Simulation summary

TlAuS2 [Cmcm] / TASK / hole eff. mass (directional harmonic avg.): 1.271 m0
InBPSb [P-4m2] / PBEsol / calculated density: 5.644 g/cm3 / mean distance to the closest neighbouring atom: 2.328 Å / unit-cell parameter a: 3.347 Å / cell length c: 14.62 Å / mean B-site bond distance (CN = 4): 2.091 Å
In5AlP4As2 [P3m1] / r2SCAN / V/N: 25.7 Å3/atom
Y2TiN3 [Cmmm] / MACE-MPA-0 (machine-learned potential) (remark: without LO-TO splitting) / highest optical phonon frequency at Γ: 554 cm^-1
Lu3InC [Pm-3m], biaxial ε∥ = +1.6%, (110) plane / PBEsol / computed bandgap energy: 0.00 eV
Ti4FeZn [P4/mmm] / PBEsol (remark: without LO-TO splitting) / highest optical phonon frequency at Γ: 339 cm^-1
ordered Mg0.125Hg0.875O [Cm] / PBEsol / heat of formation: -0.55 eV/atom
TiBi2FeO6 [R3] / r2SCAN / magnetic moment: 0.40 Bohr magnetons per atom
SrPO3 [I4/mmm] / HSE06 / photon energy at which the absorption coefficient reaches 10 μm⁻¹: 3.476 eV / optical reflectivity at a wavelength of 589 nm: 16.85 % / n(589 nm): 2.393 / 589 nm extinction coefficient: 0.000 / n(193 nm): 1.608 / 193 nm extinction coefficient: 0.631
PtCoGa [C2/m] / PBEsol / magnetic moment: 0.36 Bohr magnetons per atom
HfZrS3Se [Pm] / SevenNet-0+D3(BJ) (machine-learned potential) / bulk modulus B: 42 GPa
tin(IV) sulfide, 2D sheet / HSE06@PBE / conduction band minimum below the vacuum level: 4.93 eV
BaLaC [P4/nmm], constrained to the BaLaO lattice / r2SCAN / mean distance to the closest neighbouring atom: 3.024 Å / mean C-site bond distance (CN = 4): 2.436 Å
TiPtTe4 [P-3m1] / r²SCAN+rVV10 / computed bandgap energy: 0.00 eV
C14H10Cl4FeO2S7 [P-1] / TASK / magnetic moment: 0.13 Bohr magnetons per atom
monoclinic silver(I) carbonate, +0.75% uniaxial strain parallel to [100] / BEEF-vdW / V/N: 14.1 Å3/atom; vs measured: unstrained Ag2CO3 (P21/m): volume = 12.57 Å³/atom (diffraction)
Ti2N2Se [P63/mmc], on the lattice of Hf2N2Se / r2SCAN / mean distance to the closest neighbouring atom: 2.189 Å / mean Ti-site bond distance (CN = 4): 2.080 Å
InSb3STe5 [Cm] / HSE06 (remark: doubtful: it includes the strain energy of another functional's geometry) / heat of formation: -0.19 eV/atom
ordered In0.75Al0.25P [R-3m], P = 6 GPa / AM05 / computed bandgap energy: 0.00 eV; vs measured: In0.75Al0.25P (alloy, P63mc): band gap = 2.05 eV (nanostructure, 300 K, cathodoluminescence)
CuPAsN [I212121] / r2SCAN / V/N: 14.6 Å3/atom
C4H3N3 [Pc] / LDA (remark: doubtful) / CBM effective mass: 3.78 m0
Pd20AgAu3 [I4/mmm], ε = +2.4% along [110], all other strain components zero / r2SCAN / mean distance to the closest neighbouring atom: 2.767 Å / shortest Ag–neighbor distance in the first coordination shell: 2.816 Å / d_max from Ag to its first coordination shell: 2.886 Å
PbAg2GeO4 [I222] / PBEsol / CBM effective mass: 0.74 m0
ordered Ta0.5Nb0.5C [P-3m1], P = 16 GPa / PBEsol (remark: doubtful) / DOS within ~0.2 eV of EF: 0.455 states/eV per atom
Lu3TiSn2N2 [P3m1] / LDA / DOS within ~0.2 eV of EF: 0.426 states/eV per atom
Fe3Zn2Sn [P-3m1] / PET-OMat-S (machine-learned potential) / V/N: 13.6 Å3/atom
Ni8As2P [C2/m], +1.6% biaxial strain in the (001) plane / MACE-MPA-0 (machine-learned potential) / V/N: 11.8 Å3/atom
ordered HgS0.25Te0.75 [P3m1] / CAM-B3LYP (remark: doubtful) / computed minimum vertical band gap: 0.986 eV
GaAlSbAs [Pmm2] / PBEsol+D3(BJ) / V/N: 25.1 Å3/atom
Ni5IrGe3 [Amm2] / HISS / computed bandgap energy: 0.00 eV
Rb3NbO4 [I-42m] / r2SCAN / bulk modulus B: 32 GPa
Fe4ZnGa3 [R-3m], ε = -2.4% along [1-100], all other strain components zero / PBEsol (remark: doubtful) / energy relative to the unstrained structure: 7.536 meV atom⁻¹